Compound & Symmetry & Method & Result & expt. \\
\hline
Zn₂SnSiN₄ & Pc & HSE06 & theoretical smallest direct band-gap energy E_g,dir 2.98 eV & - \\
LaScO₃ (lanthanum scandium oxide) & Imma & HSE06 & theoretical smallest direct band-gap energy E_g,dir 5.57 eV; theoretical band gap with SOC 5.57 eV & LaScO3 (Pnma): band gap 6.0 eV (onset of optical conductivity) \\